Computed values

When Sc2HfO5 (space group Cmcm) (temperature: 300) is calculated with DFT-r2SCAN, the lattice thermal conductivity along c at 300 K by the Boltzmann equation in r2SCAN is 13.65 W/(m K).
We ran r2SCAN+rVV10 on LiLaSnBi (space group P4/nmm) and found that its ratio of the second-greatest to the greatest of the three principal plasma energies is 1, its share of sunlight that a flat surface absorbs is 52 %, its transmittance of daylight through a film 10 nm thick is 37 %, its plasmonic quality −ε1/ε2 at 1550 nm is 0.62, its reflectance at 1550 nm is 63 % and its contrast of the reflectance between polarisations at 1550 nm is 40 points.
When t-sodium thiophosphate is calculated with r2SCAN+rVV10, the formation energy is -1.06 eV per atom.
When SnGeS4 (space group I-42m) is calculated with r2SCAN+rVV10, the shear modulus is 15 GPa and the Young's modulus is 38 GPa.
We ran strained cells' stresses (r2SCAN+rVV10) on ordered Tl2SiTe2.5Se0.5 (space group P-1) and found that its longitudinal modulus, as AMSET was given it is 39 GPa.
We ran DFT-r2SCAN on Tm15H4O15F11 (space group P3m1) and found that its shear modulus is 66 GPa and its Young's modulus is 171 GPa.
We ran the Bethe-Salpeter equation (on r2SCAN's bands) on Rb7GaP8O24 (space group P1) (gap: G0W0) and found that its binding energy of the lowest singlet exciton by the Bethe-Salpeter equation is 1.633 eV, its total oscillator strength of the first bright exciton is 0.71 per nm³, its best-polarised oscillator strength of the first bright exciton is 2.1 per nm³ and its height of the lowest singlet exciton above the lowest triplet is 1895.7 meV.
We ran r2SCAN, from the optical spectrum on SrNbO3 (space group Pnma) and found that its plasma energy of the free electrons is 4.66 eV.
When TiWN2 (space group P-6m2) (spin-orbit: if heavy) is calculated with Ziman's formula (on r2SCAN's electron-phonon coupling, with PBEsol's spin-orbit correction), the rise of the phonon-limited resistivity with temperature at 300 K in r2SCAN, with any correction for spin-orbit coupling is 0.504 % per K.
In experiments on GaS (P63/mmc), the smallest direct gap is 2.92 eV (modulated reflectance at room temperature). When gallium(II) sulfide (space group P2/m) is calculated with DFT-HSE06, the calculated least direct gap is 2.79 eV.
When Ho13Cr5Sb6O42 (space group P-1) is calculated with r2SCAN+U, the shear modulus is 107 GPa and the Young's modulus is 270 GPa.
When ScNi4As2 (space group P42/mnm) is calculated with DFT-r2SCAN, the density is 7.76 g/cm³, the energy above competing phases is -20 meV/atom, the cohesive energy is 4.65 eV/atom and the states at Fermi level is 0.58 per eV per atom.
We ran DFT-HSE06 on K2NaTe2I (space group P63/mmc) and found that its calculated band gap is 1.76 eV.
We ran PBE0, of the electrons alone, at long wavelengths on cesium perrhenate (space group P21/c) and found that its birefringence is 0.024 and its refractive index is 1.513.
When Sc4Rh3Ir (space group I4/mmm) is calculated with DFT-r2SCAN, the volume is 16.6 Å³ per atom.
When the (001) surface of ZnSiAs2 (space group P-4m2) is calculated with DFT-r2SCAN, the surface energy is 0.72 J/m².